Formula  Symmetry  Case  Functional  Remark  Result  measured
Co₂B₃  P6₃/mmc, no. 194  -  r2SCAN meta-GGA  -  a 2.856 angstrom; c 11.23 angstrom; mass density 6.289 g cm⁻³; average nearest-neighbor distance ⟨d_NN⟩ 1.945 angstrom  -
SrCaMn8As4  P2/m  -  r2SCAN meta-GGA  doubtful: the cells may be in different spin or electronic states, so their differences needn't come from the stated change  a 7.517 angstrom; length of lattice vector b 4.143 angstrom; c 8.309 angstrom; mass density 5.767 g cm⁻³; average nearest-neighbor distance ⟨d_NN⟩ 2.590 angstrom; cell angle beta (conventional cell) 105.3 °  -
Ge₂SnSSe₂  C2, no. 5  -  r2SCAN meta-GGA  -  a 6.942 angstrom; length of lattice vector b 13.01 angstrom; c 3.893 angstrom; mass density 5.176 g cm⁻³; average nearest-neighbor distance ⟨d_NN⟩ 2.617 angstrom  -
LuAgS₂  I4₁md, no. 109  under 1.5 GPa pressure  HSE06 hybrid DFT  -  a 5.325 angstrom; c 11.78 angstrom; mass density 6.899 g cm⁻³; average nearest-neighbor distance ⟨d_NN⟩ 2.660 angstrom; shortest Lu nearest-neighbour distance 2.652 angstrom; first-shell Lu bond distance (max.) 2.701 angstrom  -
γ-CuTi-type TiAg  -  [110] axis strained uniaxially by +0.8%  r2SCAN meta-GGA  -  a 2.904 angstrom; c 8.137 angstrom; mass density 7.535 g cm⁻³; average nearest-neighbor distance ⟨d_NN⟩ 2.843 angstrom; shortest Ti nearest-neighbour distance 2.781 angstrom; first-shell Ti bond distance (max.) 2.939 angstrom  unstrained TiAg (P4/nmm): a = 2.903 Å
Hf₄Mn₂Fe₃Co₃  P1̄, no. 2  -  GGA-PBEsol  -  a 4.849 angstrom; length of lattice vector b 4.874 angstrom; c 8.263 angstrom; mass density 12.11 g cm⁻³; average nearest-neighbor distance ⟨d_NN⟩ 2.527 angstrom  -
MgCd₃Se₂Te₂  Cmmm, no. 65  -  r2SCAN meta-GGA  -  a 8.298 angstrom; length of lattice vector b 11.71 angstrom; c 4.159 angstrom; mass density 6.366 g cm⁻³; average nearest-neighbor distance ⟨d_NN⟩ 2.866 angstrom  -
moganite (silica)  -  biaxially strained by +1.6% in the (010) plane  r2SCAN meta-GGA  -  a 14.03 angstrom; length of lattice vector b 4.864 angstrom; c 8.863 angstrom; mass density 2.544 g cm⁻³; average nearest-neighbor distance ⟨d_NN⟩ 1.613 angstrom; shortest O nearest-neighbour distance 1.613 angstrom  unstrained SiO2 (hexagonal quartz-like): density 2.65 g/cm³
Pb₂Ge₂SSe₃  I4/mmm, no. 139  under 4 GPa pressure  r2SCAN meta-GGA  -  a 5.758 angstrom; c 11.57 angstrom; mass density 7.171 g cm⁻³; average nearest-neighbor distance ⟨d_NN⟩ 2.856 angstrom; mean distance between the lead site and the 6 closest atoms 2.884 angstrom  -
PbSn₂HgSe₄  P2/m, no. 10  -  r2SCAN meta-GGA  -  a 7.348 angstrom; length of lattice vector b 4.240 angstrom; c 7.359 angstrom; mass density 7.414 g cm⁻³; average nearest-neighbor distance ⟨d_NN⟩ 2.975 angstrom  -
Cs2CoSeSF  Cm  +2% uniaxial strain along [11-20]  HSE06 hybrid DFT  -  a 6.566 angstrom; length of lattice vector b 3.744 angstrom; c 11.48 angstrom; mass density 5.354 g cm⁻³; average nearest-neighbor distance ⟨d_NN⟩ 2.661 angstrom; shortest Co nearest-neighbour distance 2.396 angstrom  -
RaCr2Bi2  I4/mmm  +2% biaxial strain in the (110) plane  GGA-PBEsol  -  a 4.721 angstrom; c 12.88 angstrom; mass density 8.661 g cm⁻³; average nearest-neighbor distance ⟨d_NN⟩ 2.968 angstrom; shortest Bi nearest-neighbour distance 2.782 angstrom; first-shell Bi bond distance (max.) 2.782 angstrom  -
CH₄N₂O  Pnma, no. 62  under 2 GPa pressure  HSE06+D3  doubtful: two programs disagree under rVV10  a 7.036 angstrom; change in cell volume -10.04 %  -
TiSiP  P4/nmm  +0.5% uniaxial strain along [110]  r2SCAN meta-GGA  -  a 3.394 angstrom; c 7.706 angstrom; mass density 4.000 g cm⁻³; average nearest-neighbor distance ⟨d_NN⟩ 2.501 angstrom; shortest Si nearest-neighbour distance 2.394 angstrom; first-shell Si bond distance (max.) 2.692 angstrom  -
MnRh₂In  P4/mmm, no. 123  biaxially strained by +2% in the (001) plane  r2SCAN meta-GGA  -  a 3.193 angstrom; c 6.106 angstrom; mass density 10.02 g cm⁻³; average nearest-neighbor distance ⟨d_NN⟩ 2.709 angstrom; shortest In nearest-neighbour distance 2.758 angstrom; first-shell In bond distance (max.) 3.193 angstrom  -
YRh₂P₂  P4/nmm, no. 129  [001] axis strained uniaxially by -2%  r2SCAN meta-GGA  -  a 4.130 angstrom; c 9.266 angstrom; mass density 7.495 g cm⁻³; average nearest-neighbor distance ⟨d_NN⟩ 2.480 angstrom; shortest P nearest-neighbour distance 2.308 angstrom; first-shell P bond distance (max.) 2.432 angstrom  -
In₂Ga₅As₅Sb₂  R3m, no. 160  under 1 GPa pressure  r2SCAN meta-GGA  -  a 4.173 angstrom; c 71.64 angstrom; mass density 5.518 g cm⁻³; average nearest-neighbor distance ⟨d_NN⟩ 2.501 angstrom; shortest Ga nearest-neighbour distance 2.438 angstrom; first-shell Ga bond distance (max.) 2.625 angstrom  -
Y₆NbSe₁₂  R3̄, no. 148  biaxially strained by -3% in the (0001) plane  r2SCAN meta-GGA  -  a 11.90 angstrom; c 12.10 angstrom; mass density 5.282 g cm⁻³; average nearest-neighbor distance ⟨d_NN⟩ 2.678 angstrom; shortest Y nearest-neighbour distance 2.745 angstrom; first-shell Y bond distance (max.) 3.099 angstrom  -
DyTlSe₂  R3̄m, no. 166  -  GGA-PBEsol  -  a 4.113 angstrom; c 22.66 angstrom; mass density 7.875 g cm⁻³; average nearest-neighbor distance ⟨d_NN⟩ 2.947 angstrom  a = 4.19 Å (α-NaFeO2 type), density 7.44 g/cm³ (α-NaFeO2 type, X-ray)
Ge₅C₃  P4̄m2, no. 115  -  r2SCAN meta-GGA  -  a 3.440 angstrom; c 10.14 angstrom; mass density 5.523 g cm⁻³; average nearest-neighbor distance ⟨d_NN⟩ 2.090 angstrom  -
CdHg₃STe₃  Amm2, no. 38  biaxially strained by +1% in the (001) plane  r2SCAN meta-GGA  -  a 4.574 angstrom; length of lattice vector b 9.166 angstrom; c 12.64 angstrom; mass density 7.076 g cm⁻³; average nearest-neighbor distance ⟨d_NN⟩ 2.716 angstrom; shortest S nearest-neighbour distance 2.629 angstrom  -
ScPt₃Ge  P4mm, no. 99  -  GGA-PBEsol  -  a 3.898 angstrom; c 5.873 angstrom; mass density 13.08 g cm⁻³; average nearest-neighbor distance ⟨d_NN⟩ 2.488 angstrom  -
Y₃Mn₂In₃  P6̄2m, no. 189  -  GGA-PBEsol  doubtful: the k-mesh, or the interpolation on it, may be too coarse  a 7.318 angstrom; c 3.925 angstrom  -
Sb₂O₂Se  Immm, no. 71  under 1.5 GPa pressure  r2SCAN meta-GGA  -  a 3.818 angstrom; length of lattice vector b 4.105 angstrom; c 13.00 angstrom; mass density 5.779 g cm⁻³; average nearest-neighbor distance ⟨d_NN⟩ 2.359 angstrom; shortest Se nearest-neighbour distance 2.854 angstrom  -
Ag₄In₄Se₅S₃  P1, no. 1  -  HSE06 hybrid DFT  -  a 6.929 angstrom; length of lattice vector b 7.280 angstrom; c 8.541 angstrom; mass density 5.326 g cm⁻³; average nearest-neighbor distance ⟨d_NN⟩ 2.537 angstrom; shortest S nearest-neighbour distance 2.475 angstrom  -
Ag2S3  R-3m  at 2.5 GPa  r2SCAN+D3(BJ)  -  a 3.632 angstrom; c 22.45 angstrom; mass density 6.059 g cm⁻³; average nearest-neighbor distance ⟨d_NN⟩ 2.536 angstrom; shortest Ag nearest-neighbour distance 2.521 angstrom; first-shell Ag bond distance (max.) 2.596 angstrom  -
CrMn2Pd  Fm-3m  -  GGA-PBEsol  doubtful  a 5.945 angstrom; mass density 8.482 g cm⁻³; average nearest-neighbor distance ⟨d_NN⟩ 2.574 angstrom  -
TiMnPdCd  Pmmm, no. 47  biaxially strained by -1.5% in the (010) plane  GGA-PBEsol  doubtful  a 3.503 angstrom; length of lattice vector b 4.089 angstrom; c 4.172 angstrom; mass density 8.936 g cm⁻³; average nearest-neighbor distance ⟨d_NN⟩ 2.692 angstrom; shortest Ti nearest-neighbour distance 2.692 angstrom  -
AgBi₂S₃Cl  P2₁/m, no. 11  -  GGA-PBEsol  -  a 7.643 angstrom; length of lattice vector b 3.968 angstrom; c 10.69 angstrom; mass density 6.918 g cm⁻³; average nearest-neighbor distance ⟨d_NN⟩ 2.689 angstrom; cell angle beta (conventional cell) 103.2 °  a = 7.765, b = 3.999, c = 10.829 Å (X-ray diffraction, on the paper's own axes)
Cs₆OSe₂  P3̄m1, no. 164  under 0.5 GPa pressure  HSE06 hybrid DFT  -  a 8.010 angstrom; c 6.170 angstrom; mass density 4.706 g cm⁻³; average nearest-neighbor distance ⟨d_NN⟩ 3.013 angstrom  -
Pd₆AuCu  P4/mmm, no. 123  -  r2SCAN meta-GGA  -  a 3.905 angstrom; c 7.781 angstrom; mass density 12.58 g cm⁻³; average nearest-neighbor distance ⟨d_NN⟩ 2.715 angstrom; shortest Cu nearest-neighbour distance 2.699 angstrom; first-shell Cu bond distance (max.) 2.761 angstrom  -
Ba₂GeSe₄  P2₁/m, no. 11  biaxially strained by +2% in the (100) plane  r2SCAN meta-GGA  -  a 6.966 angstrom; length of lattice vector b 7.282 angstrom; c 9.385 angstrom; mass density 4.911 g cm⁻³; average nearest-neighbor distance ⟨d_NN⟩ 2.623 angstrom; shortest Ge nearest-neighbour distance 2.349 angstrom  Ba2GeSe4 (P21/m): a = 6.996, b = 7.094, c = 9.174 Å (diffraction structure determination, on the paper's own axes)